When YCmH3 (Fd-3m, No. 227) is calculated with r2SCAN, the formation energy is -0.62 eV/atom.
We ran r2SCAN on LaThAl2 (I-4m2, No. 119) and found that its formation energy is -0.38 eV/atom.
We ran r2SCAN on LiLuRhPt (F-43m) and found that its density is 12.30 g/cm³, its energy above competing phases is 50 meV/atom, its cohesive energy is 5.06 eV/atom and its states at Fermi level is 0.29 per eV per atom.
When tellurohauchecornite (BiNi9TeS8) is calculated with PBEsol+DMFT at 600 K with a fixed double counting, the magnetic ions' share of the states at the poorer edge of the gap by DMFT, taken as 0 if there is no gap or a wide band sets it is 0.0 %.
We ran r2SCAN on Mn5Co3As4 (Pm, No. 6) and found that its formation energy is -0.30 eV/atom.
When LaPtAl (Pnma) is calculated with PBE, the density is 9.10 g/cm³, the energy above competing phases is -36 meV/atom, the cohesive energy is 5.45 eV/atom and the states at Fermi level is 0.54 per eV per atom.
We ran r2SCAN on Cs2KSrF6 (Fm-3m, No. 225) and found that its volume is 22.5 Å³/atom.
When (S4)(BBr4)2 (P-1, No. 2) is calculated with r2SCAN+rVV10, the formation energy is -0.30 eV/atom.
When Nb5B2P (I4/mcm) is calculated with PBEsol, the volume is 13.6 Å³/atom.
We ran r2SCAN+rVV10 on half-Heusler YNiBi (F-43m) and found that its formation energy is -0.77 eV/atom.
We ran r2SCAN+rVV10 on PrMg2Au4 (I4/mmm, No. 139) and found that its density is 11.78 g/cm³, its energy above competing phases is -24 meV/atom and its states at Fermi level is 0.43 per eV per atom.
We ran PBE on K2Ni3Te4 (R-3m, No. 166) and found that its formation energy is -0.44 eV/atom.
When MgZrN2 (R-3m, No. 166) is calculated with r2SCAN, the density is 5.21 g/cm³ and the cohesive energy is 5.84 eV/atom.
We ran r2SCAN+rVV10 on RbGd2GaS5 (I4/mcm, No. 140) and found that its formation energy is -1.79 eV/atom.
We ran HSE06 on Tl2PtSnSe4 (I4/mcm, No. 140) and found that its computed least direct gap is 1.53 eV.
When ZrCu2Zn (Fm-3m, No. 225) is calculated with the RPA on formation and cohesion (on PBEsol's orbitals), the cohesive energy by the RPA is 3.63 eV per atom.
We ran r2SCAN on Be2MoN3 (P63/mmc) (remark: the magnetic order is undecided) and found that its net magnetic moment is 0.10 μB/atom.
We ran r2SCAN on CuNi4O5 (I4/m) and found that its density is 6.90 g/cm³, its energy above competing phases is 44 meV/atom and its cohesive energy is 4.71 eV/atom.
When SrSnSe2 (P21/m, No. 11) is calculated with vdW-DF-cx, the formation energy is -1.29 eV/atom.
When rhombohedral trinickel carbide is calculated with r2SCAN, the bulk modulus is 217 GPa.
When SrSiAs2 (I-42d, No. 122) is calculated with r2SCANh, the computed least direct gap is 1.84 eV and the density is 4.34 g/cm³.
When Tm3ScS6 (R3, No. 146) is calculated with r2SCAN, the volume is 24.4 Å³/atom.
When Ti8MoIr (P4/m, No. 83) is calculated with r2SCAN, the net magnetic moment is 0.00 μB/atom.
When NaCuFeF6 (C2, No. 5) is calculated with r2SCAN, the density is 3.69 g/cm³ and the energy above competing phases is 26 meV/atom.
We ran HSE06 on CaAl2ThO6 (Pmn21, No. 31) and found that its volume is 10.4 Å³/atom.
When Cr2O3 (chromic oxide) (R-3c, No. 167) is calculated with r2SCAN+U, the shear modulus is 120.4 GPa and the Young's modulus is 308 GPa. In the lab, Cr2O3 (R-3c) shows a shear modulus of 123.2 GPa (α-Al2O3 type (trigonal), single crystal, 293 K, Hill average, ultrasonic pulse) and a Young's modulus of 314 GPa (experimental value quoted through Pina et al.).
We ran r2SCAN on Cu3MnFeS4 (I-42m) and found that its density is 4.55 g/cm³ and its cohesive energy is 4.01 eV/atom.
We ran PBE on Y2BiO2 (I4/mmm, No. 139) and found that its density is 6.78 g/cm³, its energy above competing phases is -62 meV/atom, its cohesive energy is 6.12 eV/atom and its states at Fermi level is 0.13 per eV per atom.
We ran the Hubbard-I limit (on PBEsol, with multiplets scaled to measurement) on KYbV2O7 (C2, No. 5) and found that its valence of the lanthanide in the Hubbard-I limit is 3 and its charge-transfer energy from the filled bands to the 4f shell is 4.1 eV.
When Ni2NbGe (Fm-3m, No. 225) is calculated with r2SCAN, the bulk modulus is 206 GPa.
When quadruple perovskite DyCu3Mn4O12 is calculated with r2SCAN, the volume is 9.4 Å³/atom.
When Sr5Sm2O8 (P-3m1) (compare: mixture) is calculated with RPBE against the same mixture, the energy in RPBE above the mixture of its competing phases is 66 meV per atom.